Calculated properties

Q: What does r²SCAN give for Gd₃ZrO (P4̄m2)?
A: The mean atomic volume is 23.6 A^3/atom.

Task: estimate the PET-OMat-S (machine-learned potential) result for Hf2CoNiSi2Ge2 (Pm) (Pm order with 75% unlike pairs).
Answer: mean atomic volume 15.1 A^3/atom

Q: What does MACE-MPA-0 (machine-learned potential) give for Mg₂GeO₄ (Imma)?
A: The mean atomic volume is 10.7 A^3/atom.
Experimentally, Mg2GeO4 (Fd-3m) has a volume of 10.01 Å³/atom (diffraction).

Task: estimate the r²SCAN result for Ta3C (Cmcm).
Answer: mean atomic volume 14.4 A^3/atom

Q: What does r²SCAN give for NaCl-type SnSe (biaxial ε∥ = +1.5%, (111) plane)?
A: The mean atomic volume is 27.5 A^3/atom.
Experimentally, unstrained SnSe (Fm-3m) has a volume of 27.27 Å³/atom (diffraction).

Task: estimate the OFR2 result for Cu₃VS₃Te (R3m).
Answer: mean atomic volume 20.3 A^3/atom

Task: estimate the r2SCAN+D3(BJ) result for TaW₂S₆ (Cm) (-0.8% [010] uniaxial strain).
Answer: mean atomic volume 18.2 A^3/atom

Q: What does PET-MAD-S 1.6 (machine-learned potential) give for La₂BiAs (P4/mmm)?
A: The mean atomic volume is 32.8 A^3/atom.

Q: What does PBEsol give for LuGa₂Al₄P₇ (Imm2) (P = 0.5 GPa)?
A: The mean atomic volume is 21.3 A^3/atom.

Q: What does WC give for VGe₂ (I4/mmm)?
A: The mean atomic volume is 14.4 A^3/atom.

Task: estimate the rVV10 result for C₁₄H₉I (Pnma) (P = 1.5 GPa).
Answer: mean atomic volume 10.2 A^3/atom
In the lab, C14H9I (Pnma) at ambient pressure shows a volume of 11.48 Å³/atom (293 K, diffraction).

Q: What does PET-MAD-S 1.6 (machine-learned potential) give for CdPo (F-43m)?
A: The mean atomic volume is 38.0 A^3/atom.
Experimentally, CdPo (F-43m) has a volume of 37.01 Å³/atom (diffraction).

Q: What does PET-OMAD-S (machine-learned potential) give for Ba₃Au₄In₂ (C2/m)?
A: The mean atomic volume is 28.2 A^3/atom.

Task: estimate the r²SCAN result for Mn₂AlB₂ MAB phase (-1% [001] uniaxial strain).
Answer: mean atomic volume 8.8 A^3/atom
Measurements on unstrained Mn2AlB2 (Cmmm) find a volume of 9.35 Å³/atom (diffraction).

Task: estimate the PBEsol result for Ge₂S₅ (C2/m).
Answer: mean atomic volume 21.3 A^3/atom

Task: estimate the HSE06 result for CoNiAl₂ (P4/mmm).
Answer: mean atomic volume 11.4 A^3/atom

Task: estimate the rVV10 result for C₇H₉N (Fdd2) (P = 1.5 GPa).
Answer: mean atomic volume 8.1 A^3/atom
In the lab, C7H9N (Fdd2) at ambient pressure shows a volume of 9.48 Å³/atom (120 K, diffraction).

Task: estimate the r2SCAN+D3(BJ) result for HfTaSnTe₆ (P3m1) (-1.5% [11̄00] uniaxial strain).
Answer: mean atomic volume 30.0 A^3/atom

Task: estimate the PBEsol result for In₅C₃As (P6₃mc).
Answer: mean atomic volume 18.9 A^3/atom

Task: estimate the MS1 result for Pt₅CuP (P4/mmm).
Answer: mean atomic volume 14.4 A^3/atom

Task: estimate the HSE06 result for A15 V₃Co (biaxial ε∥ = -2%, (110) plane).
Answer: mean atomic volume 11.8 A^3/atom

Task: estimate the LDA result for HfFe4Cu (F-43m).
Answer: mean atomic volume 11.9 A^3/atom

Task: estimate the PBEsol result for ordered Zr₀.₅Ti₀.₅N (C2).
Answer: mean atomic volume 10.6 A^3/atom

Q: What does PBEsol give for Ca₂TiO₃F₂ (P4/nmm)?
A: The mean atomic volume is 12.6 A^3/atom.